trigonal Sr₂YFe₃O₉ (P-3m1) was studied in HSE12s, where its total magnetic moment per atom equals 0.9 μB/atom.
Within GGA-PBEsol, cubic CdSe (I-43m) (in the HgSe lattice) is found to have an optical transition energy (median) of 4.084 eV.
scheelite-type RbReO₄ was studied in GW (G₀W₀@PBE), where its calculated Eg equals 7.2 eV.
simple cubic Bi was studied in DFT-LDA, where its average volume per atom equals 33 Å^3/atom. As measured, Bi (R-3m) has a volume of 35.38 Å³/atom (diffraction).
monoclinic Y₂Pt₆Al (C2/m) was studied in r²SCAN, where its ΔHf equals -1.2 eV per atom.
Within r²SCAN+D3(BJ), monoclinic Au₂ClF₃ (C2) (sheared by +5.4% between the [001] and [010] axes) is found to have a calculated Eg of 0.2 eV.
rhombohedral Ti (R-3m) (-1.6% uniaxial strain parallel to [1-100]) was studied in r²SCAN, where its average volume per atom equals 17 Å^3/atom. As measured, unstrained Ti (P63/mmc) has a volume of 17.64 Å³/atom (diffraction).
Within r²SCAN, rhombohedral SrPdCuZn (R3m) is found to have a Debye temperature from elastic wave velocities of 239.0 K.